First-principles data

cubic Laves phase GdRh2 by r2SCAN → heat of formation -0.74 eV per atom; vs measured: formation enthalpy -196.2 kJ/mol, or -0.6778 eV/atom (powder, direct synthesis calorimetry)
Hf3ZrN in Cm by r2SCAN → heat of formation -0.81 eV per atom
DyNiAl in P-62m by r2SCAN → heat of formation -0.62 eV per atom
rhombohedral C60 polymer (C) by r²SCAN+rVV10 → heat of formation 0.44 eV per atom; vs measured: C (diamond, Fd-3m): formation enthalpy 1.9 kJ/mol
double perovskite Ba2ScSbO6 by r²SCAN+U → heat of formation -3.04 eV per atom
Cu2Se3 in Fdd2 by r²SCAN+rVV10 → heat of formation -0.06 eV per atom
monoclinic YScO2(O2) in Cm by HSE06 → heat of formation -3.01 eV per atom
tetragonal KCuTe2 in P4/nmm by r2SCAN → heat of formation -0.57 eV per atom
HfZrRu2 in Fm-3m by r2SCAN → heat of formation -0.79 eV per atom
tetragonal Ti6CN2 in P42/mnm by r2SCAN → heat of formation -1.23 eV per atom
rhombohedral RbScO2 in R-3m by r2SCAN → heat of formation -2.93 eV per atom
hexagonal Zr5Ga4 in P63/mcm by r²SCAN+rVV10 → heat of formation -0.63 eV per atom
NaAu3O4 in Pm-3n by r2SCAN → heat of formation -0.48 eV per atom
tetragonal LaAg2Sb2 in P4/nmm by r²SCAN+rVV10 → heat of formation -0.49 eV per atom
orthorhombic RuP4 in C2221 by r2SCAN → heat of formation -0.49 eV per atom
beta-HgO2 by HSE06 → heat of formation 0.12 eV per atom
MoGe2 in Pnma by r²SCAN+rVV10 → heat of formation -0.18 eV per atom
monoclinic BaCuZnF7 in P21/c by r²SCAN+U → heat of formation -2.74 eV per atom
tetragonal Sr4InO5 in I4 by r²SCAN+rVV10 → heat of formation -2.64 eV per atom
rhombohedral AcIrI in R-3m by rev-vdW-DF2 → heat of formation -1.12 eV per atom
Cs2Mg3SnP4 in Cm by r2SCAN → heat of formation -0.66 eV per atom
monoclinic Cr2F5 in C2/c by r²SCAN+rVV10 → heat of formation -2.94 eV per atom
monoclinic PbCuAsO4 in P2/c by r²SCAN+U+rVV10 → heat of formation -1.30 eV per atom
orthorhombic InAsTe in Pnma by rev-vdW-DF2 → heat of formation -0.14 eV per atom
rhombohedral Bi8S3 in R-3m by r²SCAN+D4 → heat of formation -0.17 eV per atom
hexagonal HfSn2 in P6222 by r2SCAN → heat of formation -0.27 eV per atom
orthorhombic KCuSc2Se4 in Cmcm by HSE06 → heat of formation -1.55 eV per atom
rhombohedral Zn3BeS4 in R3m by r²SCANh → heat of formation -1.04 eV per atom
monoclinic Fe5O(PO4)3 in P21/m by r²SCAN+U → heat of formation -2.08 eV per atom
Zr2Nb2C3 in C2/m by r²SCAN+rVV10 → heat of formation -0.86 eV per atom
rhombohedral MgPt3Ga3 in R-3 by r2SCAN → heat of formation -0.72 eV per atom
hexagonal Nb3Se4 in P63/m by r2SCAN → heat of formation -1.03 eV per atom